wolframite-type indium tantalate by HSE06, corrected for spin-orbit coupling -> calculated min. direct gap 5.53 eV
Zn$_2$Mo$_3$O$_8$ (space group P6$_3$mc, hexagonal) by MS2 -> calculated min. direct gap 1.94 eV [expt.: smallest direct gap = 1.9 eV (single crystal, photoelectrochemical photocurrent spectrum)]